Computed values

* tetragonal CoNiSi4 in No. 123: PET-OMAD-S (machine-learned potential) shear modulus (Hill average) 79.04 GPa, Young's modulus (Hill average) 205.6 GPa, highest zone-centre vibration of the computed cell 422.2 cm⁻¹, energy of mixing from CoSi2 and NiSi2 in the Fm-3m structure -47.91 meV/atom, Poisson's ratio (Hill average) 0.301, longitudinal speed of sound in a polycrystal 7.427 km/s
* BaPbF4 in P4/mmm: PBEsol shear modulus (Hill average) 24.67 GPa, Young's modulus (Hill average) 66.19 GPa, highest zone-centre vibration of the computed cell 326.6 cm⁻¹, energy of mixing from PbF2 and BaF2 in the Fm-3m structure 5.385 meV/atom, Poisson's ratio (Hill average) 0.341, longitudinal speed of sound in a polycrystal 3.992 km/s
* AlB2-type TaB2 in No. 191: PBEsol shear modulus (Hill average) 216.7 GPa, Young's modulus (Hill average) 530.2 GPa, elastic constant C11 633.4 GPa, elastic constant C12 142.9 GPa, elastic constant C13 213.0 GPa, elastic constant C33 478.9 GPa [expt.: shear modulus = 228 GPa (powder), Young's modulus = 550 GPa]
* rhombohedral Ni3Hf2S2 in No. 166: PET-OMat-S (machine-learned potential) shear modulus (Hill average) 51.28 GPa, Young's modulus (Hill average) 136.6 GPa, elastic constant C11 189.3 GPa, elastic constant C12 89.68 GPa, elastic constant C13 104.1 GPa, elastic constant C33 267.1 GPa
* zinc-blende GaSb in F-43m: PET-OMAD-S (machine-learned potential) shear modulus (Hill average) 25.92 GPa, Young's modulus (Hill average) 65.89 GPa, elastic constant C11 70.53 GPa, elastic constant C12 36.63 GPa, elastic constant C44 34.46 GPa, Poisson's ratio (Hill average) 0.271 [expt.: shear modulus = 34.2 GPa (isotropic average of measured elastic constants), Young's modulus = 76 GPa (sphalerite), C11 = 88.42 GPa (zincblende, 298 K), C12 = 40.4 GPa (single crystal, 298 K, adiabatic), C44 = 44.8 GPa (302 K, ultrasonic pulse-echo), Poisson's ratio = 0.248 (isotropic average of measured elastic constants)]
* MgAgAs-type LuPtSb: PBEsol shear modulus (Hill average) 54.20 GPa, Young's modulus (Hill average) 140.5 GPa, elastic constant C11 179.8 GPa, elastic constant C12 82.35 GPa, elastic constant C44 58.18 GPa, highest zone-centre vibration of the computed cell 175.4 cm⁻¹
* CuAu-ordered GaInSb2 in No. 115: PBEsol shear modulus (Hill average) 23.25 GPa, Young's modulus (Hill average) 59.78 GPa, elastic constant C11 79.34 GPa, elastic constant C12 24.27 GPa, elastic constant C13 35.67 GPa, elastic constant C33 68.67 GPa
* tetragonal CaCu2Si2 in No. 139: PET-OMAD-S (machine-learned potential) shear modulus (Hill average) 60.59 GPa, Young's modulus (Hill average) 150.2 GPa, elastic constant C11 174.6 GPa, elastic constant C12 39.34 GPa, elastic constant C13 63.62 GPa, elastic constant C33 187.0 GPa